{"compound": "trigonal Ag-Cu-Al compound Ag2CuAl", "space_group": "No. 156", "method": "PET-OMat-S (machine-learned potential)", "shear modulus (Hill average) [GPa]": 24.14, "Young's modulus (Hill average) [GPa]": 66.95, "elastic constant C11 [GPa]": 127.9, "elastic constant C12 [GPa]": 90.04, "elastic constant C13 [GPa]": 71.96, "elastic constant C33 [GPa]": 166.6}
{"compound": "c-BN", "system": "+3.6% axial strain in the [001] direction", "method": "PET-OMat-S (machine-learned potential)", "volume [Å³ per atom]": 6, "measured": "unstrained BN (F-43m): volume 5.91 Å³/atom (diffraction)"}
{"compound": "L21 AuAgZn2", "method": "r²SCAN+rVV10", "density of states within about 0.2 eV of the Fermi level [states/eV per atom]": 0.225, "mean Fermi velocity [10⁵ m/s]": 14.92}
{"compound": "rhombohedral RbO3Cl", "space_group": "No. 160", "method": "HSE06 hybrid DFT", "theoretical smallest direct gap [eV]": 6.851}
{"compound": "tetragonal ordered ZnS0.5Se0.5", "space_group": "No. 115", "method": "DFT (PBEsol)", "bulk modulus [GPa]": 72}
{"compound": "tetragonal LiPN2", "space_group": "No. 122", "system": "+1% axial strain in the [100] direction", "method": "MACE-MPA-0 (machine-learned potential)", "volume [Å³ per atom]": 10, "measured": "unstrained LiPN2 (I-42d): volume 9.31 Å³/atom (diffraction)"}
{"compound": "tetragonal Ga3P2As", "space_group": "No. 119", "method": "GW (G0W0@PBE)", "theoretical smallest direct gap [eV]": 2.162}
{"compound": "rhombohedral VNbCP", "space_group": "No. 160", "method": "DFT (PBEsol)", "density [g/cm³]": 6.324, "mean distance to the nearest neighbour [Å]": 2.196, "lattice constant a [Å]": 3.145, "lattice constant c [Å]": 17.18, "mean distance from the P site to its 6 nearest neighbours [Å]": 2.537}
{"compound": "Cr3Si-type V3As", "method": "DFT (PBEsol)", "volume [Å³ per atom]": 13}
{"compound": "cubic titanium bromide (TiBr2)", "space_group": "No. 225", "method": "MS2", "magnetic moment [μB per atom]": 0.7}
{"compound": "3C-SiC", "space_group": "F-43m", "system": "+1.5% uniaxial strain along [111]", "method": "DFT (PBEsol)", "lattice constant a [Å]": 4.374, "density [g/cm³]": 3.183, "mean distance to the nearest neighbour [Å]": 1.890, "shortest distance from Si to its first shell of neighbours [Å]": 1.890, "longest distance from Si to its first shell of neighbours [Å]": 1.907, "mean transverse strain [%]": -0.137, "measured": "unstrained SiC (fcc, F-43m): a = 4.35 Å; unstrained SiC (β, face-centered cubic, F-43m): density 3.22 g/cm³ (X-ray density)"}
{"compound": "aluminum arsenide (AlAs)", "method": "DFT (PBEsol)", "lattice constant a [Å]": 5.681, "density [g/cm³]": 3.691, "mean distance to the nearest neighbour [Å]": 2.460, "mean distance from As to its 4 nearest neighbours [Å]": 2.460, "measured": "a = 5.661 Å (cubic, 300 K), density 3.76 g/cm³ (cubic, 300 K)"}